In experiments on Li2GeO3 (Cmc21), the volume is 10.66 Å³/atom (diffraction).
Task: estimate the rev-vdW-DF2 result for lithium metagermanate (Li<sub>2</sub>GeO<sub>3</sub>) (Cmc2<sub>1</sub>, orthorhombic).
Answer: mean atomic volume 11 Å³/atom

Task: estimate the revPBE+D3 result for benitoite-type BaTiSi<sub>3</sub>O<sub>9</sub>.
Answer: shear modulus of a randomly oriented polycrystal 55.9 GPa, isotropic modulus of elasticity E 144 GPa, isotropic Poisson ratio ν 0.284, elastic stiffness coefficient c<sub>11</sub> 180 GPa, elastic stiffness coefficient c<sub>12</sub> 63.3 GPa and elastic stiffness coefficient c<sub>13</sub> 77.5 GPa

Task: estimate the DFT (LDA) result for titanium tetrachloride (TiCl<sub>4</sub>) (P2<sub>1</sub>/c, monoclinic).
Answer: computed minimum direct energy gap 3.21 eV

When MoO2 (P21/c) is measured, a = 5.61, b = 4.85, c = 5.62 Å (monoclinic MoO2, powder, P21/c setting, XRD Rietveld refinement, on the paper's own axes).
Q: What does r²SCAN0 give for monoclinic molybdenum dioxide?
A: The length of lattice vector a is 5.528 Å, the b is 4.830 Å, the c is 5.606 Å and the interaxial angle β is 119.02 °.

Experiment gives Cs2AgBiBr6 (Fm-3m) a Young's modulus of 22.6 GPa, a C11 of 40.2 GPa (single crystal, 293 K, Brillouin light scattering) and a C12 of 19.4 GPa (single crystal, 293 K, Brillouin light scattering).
Q: What does BLYP give for cubic cesium silver bismuth bromide?
A: The shear modulus of a randomly oriented polycrystal is 5.10 GPa, the isotropic modulus of elasticity E is 13.9 GPa, the isotropic Poisson ratio ν is 0.359, the elastic stiffness coefficient c<sub>11</sub> is 21.9 GPa, the elastic stiffness coefficient c<sub>12</sub> is 13.6 GPa and the elastic stiffness coefficient c<sub>13</sub> is 13.6 GPa.

Measurements on RbInS2 (C2/c) find a volume of 29.33 Å³/atom (diffraction).
Task: estimate the RPBE result for RbInS<sub>2</sub> (rubidium indium sulfide) (C2/c, monoclinic).
Answer: mean atomic volume 33 Å³/atom

In the lab, ZnGa2Se4 (I-4) shows a band gap of 2.2 eV (defect chalcopyrite, 298 K, approximate).
Q: What does PBE0 give for defect chalcopyrite zinc gallium selenide (at the r²SCAN equilibrium geometry)?
A: The computed minimum direct energy gap is 3.15 eV.

Task: estimate the r²SCAN, at 300 K with vibrations result for β-HfB<sub>2</sub>O<sub>5</sub>.
Answer: mean atomic volume 9 Å³/atom

Task: estimate the DFT-r2SCAN result for C15 LaPt<sub>2</sub> (Fd-3m, cubic).
Answer: cohesive energy E<sub>coh</sub> 6.25 eV per atom

Measurements on VOCl (Pmmn) find a volume of 16.44 Å³/atom (diffraction).
Task: estimate the HSE06+D3 result for vanadium(III) oxychloride (VOCl) (Pmmn, orthorhombic).
Answer: mean atomic volume 16 Å³/atom

In the lab, ThSi (Pnma) shows a formation enthalpy of -30.6 kcal/mol (298 K).
Task: estimate the AM05 result for ThSi (Pnma).
Answer: formation energy from the elements -0.8 eV per atom

When CdIn2O4 (Fd-3m) is measured, the volume is 13.75 Å³/atom (diffraction).
Q: What does DFT-HSE06 give for spinel cadmium indate (Fd-3m, cubic)?
A: The mean atomic volume is 14 Å³/atom.

Experiment gives Nd3Te4 (I-43d) a = 9.43 Å (diffraction).
Task: estimate the BEEF-vdW result for Th3P4-type Nd<sub>3</sub>Te<sub>4</sub>.
Answer: length of lattice vector a 9.600 Å

Task: estimate the B3LYP result for NaSc(SeO3)2 (Pnma, orthorhombic).
Answer: formation energy from the elements -1.8 eV per atom

Q: What does HSEsol give for RuIn<sub>3</sub> intermetallic (P4<sub>2</sub>/mnm, tetragonal)?
A: The computed minimum direct energy gap is 1.07 eV.

In the lab, BaFe12O19 (P63/mmc) shows a = 5.89, c = 23.21 Å (M-type hexaferrite, ceramic, XRD Rietveld refinement).
Task: estimate the DFT-HSE06 result for barium hexaferrite (BaFe<sub>12</sub>O<sub>19</sub>) (P6<sub>3</sub>/mmc, hexagonal).
Answer: length of lattice vector a 5.890 Å and c 23.167 Å

In the lab, LaSi2 (I41/amd) shows a = 4.27, c = 13.72 Å (Cc type (ThSi2)).
Q: What does DFT-HSE06 give for α-ThSi2-type lanthanum disilicide?
A: The length of lattice vector a is 4.271 Å and the c is 14.006 Å.

Measurements on Ge3N4 (phase not stated) find a formation enthalpy of -63 kJ/mol, or -0.0933 eV/atom.
Task: estimate the PBE0 result for phenacite-type germanium nitride.
Answer: formation energy from the elements -0.1 eV per atom

Q: What does PBE0 give for praseodymium calcium oxyborate (Ca<sub>4</sub>PrO(BO<sub>3</sub>)<sub>3</sub>) (Cm, monoclinic)?
A: The high-frequency dielectric constant ε<sub>∞</sub> is 2.90.

As measured, BiOI (P4/nmm) has a = 4.02, c = 9.16 Å (E0_1 type).
Task: estimate the BLYP result for tetragonal bismuth oxyiodide (P4/nmm, tetragonal) (remark: it relaxed far from the starting structure).
Answer: length of lattice vector a 4.101 Å and c 15.252 Å

As measured, SrMgSnSe4 (orthorhombic) has a band gap of 1.8 eV.
Task: estimate the BEEF-vdW result for SrMgSnSe<sub>4</sub> (strontium magnesium tin selenide) (Fdd2, orthorhombic).
Answer: computed E<sub>g</sub> 1.9 eV

Task: estimate the r²SCAN-L result for vacancy-ordered double perovskite cesium tellurium iodide.
Answer: formation energy from the elements -0.9 eV per atom

Task: estimate the vdW-DF2 result for Ta<sub>2</sub>AlC MAX phase (P6<sub>3</sub>/mmc, hexagonal) (remark: the same as without the splitting, since it is a metal in vdW-DF2).
Answer: ω<sub>max</sub>(Γ) with LO-TO splitting 603 1/cm

When CsDyCdSe3 (Cmcm) is measured, the band gap is 2.51 eV (single crystal, (001) face).
Task: estimate the r²SCAN0 result for CsDyCdSe3 (Cmcm) (on the r2SCAN+rVV10 structure) (remark: 4f levels left out).
Answer: computed minimum direct energy gap 4.10 eV

Q: What does rev-vdW-DF2 give for L21 Ru<sub>2</sub>MnGe?
A: The mean atomic volume is 13 Å³/atom.

As measured, CuAlO2 (R-3m) has a static permittivity of 9.3 (single crystal, in the basal plane, infrared reflectance and fringe fit).
Q: What does DFT (LDA) give for delafossite copper aluminum oxide (R-3m, rhombohedral)?
A: The static dielectric constant is 9.

Experimentally, CrB2 (P6/mmm) has a Debye temperature of 690 K (calorimetric, corrected for antiferromagnetic magnon contribution, low-temperature heat capacity).
Q: What does PBE0 give for AlB2-type chromium diboride?
A: The Debye characteristic temperature is 1060 K.

In the lab, SrTiO3 (Pm-3m) shows a C44 of 121.5 GPa (cubic, single crystal, 298 K, adiabatic).
Q: What does r²SCAN+rVV10 give for cubic strontium titanate (Pm-3m, cubic)?
A: The elastic stiffness coefficient c<sub>33</sub> is 364 GPa, the elastic stiffness coefficient c<sub>44</sub> is 124 GPa and the elastic stiffness coefficient c<sub>66</sub> is 124 GPa.

Q: What does DFT-PBE give for brucite magnesium hydroxide (remark: the highest of several in any direction)?
A: The zone-centre longitudinal optic mode frequency is 3747 1/cm.

Measurements on Ni2B (I4/mcm) find a formation enthalpy of -63.8 kJ/mol (tetragonal, 298 K).
Task: estimate the revPBE result for dinickel boride (Ni<sub>2</sub>B) (I4/mcm, tetragonal).
Answer: formation energy from the elements -0.3 eV per atom

Experiment gives ThOSe (P4/nmm) a band gap of 1.65 eV (single crystal, single-crystal optical absorption).
Task: estimate the r²SCAN0 result for thorium oxyselenide (ThOSe) (P4/nmm, tetragonal) (at the r²SCAN equilibrium geometry).
Answer: computed E<sub>g</sub> 2.6 eV

Task: estimate the MS2 result for MnGeAs2 (I-42d).
Answer: formation energy from the elements -0.1 eV per atom